r2SCANh predicts that TiSiC2 in P-4m2, no. 115 (at p = 1.5 GPa) has a calculated band gap of 1.50 eV.

rSCAN predicts that vanadium digermanide in I4/mmm, no. 139 has a calculated band gap of 0.00 eV.

HSE06 predicts that In3Ga3Al2As8 in R3m (on the lattice of In3Ga3Al2Sb8) has a calculated band gap of 0.00 eV.

DSH gives CsRbLi2Zn2O4 in C222, no. 21 (ε_[001] = +1%, uniaxial) a calculated band gap of 5.70 eV.

As measured, unstrained GeSe (orthorhombic, Pnma) has a band gap of 1.1 eV (indirect). DD-r2SCANH gives germanium monoselenide in Pnma, no. 62 (with the lattice vectors of SnSe) a calculated band gap of 1.74 eV.

DD-r2SCANH predicts that Cs2Li4AsSb in Pmm2, no. 25 has a calculated band gap of 1.82 eV.

HSE06 predicts that Zr3V3Au2 in R32 has a calculated band gap of 0.00 eV.

HSE06+D3(BJ) gives 3R-tantalum(IV) sulfide (ε_biax = -1% in the (0001) plane) a calculated band gap of 0.00 eV.

Measurements on CdAl2Se4 (I-4) find a band gap of 3.08 eV (13 K, optical energy gap). DD-r2SCANH gives defect chalcopyrite CdAl2Se4 in I-4 a calculated band gap of 3.67 eV.

Experiment gives Cs2PtBr6 (Fm-3m) an optical gap of 1.88 eV (powder). HSE06 gives vacancy-ordered double perovskite cesium hexabromoplatinate(IV) a calculated band gap of 2.38 eV.

HSE03 predicts that SrNiAuGa in R3m, no. 160 has a calculated band gap of 0.00 eV.

MS2 predicts that ZnIr2Ga in Fm-3m, no. 225 has a calculated band gap of 0.00 eV.

Measurements on AlN (P63mc) find a band gap of 6.02 eV (298 K, direct). r²SCAN predicts that wurtzite aluminium nitride in P63mc, no. 186 has a calculated band gap of 4.94 eV.

r2SCAN+D4 predicts that ZnCdS2 in P4/mmm, no. 123 has a calculated band gap of 0.00 eV.

WC+SOC gives Sr2PtSe in P4/mmm, no. 123 a calculated band gap of 0.78 eV.

GW (G0W0@PBE) gives HgZnS2 in P3m1, no. 156 a calculated band gap of 1.09 eV.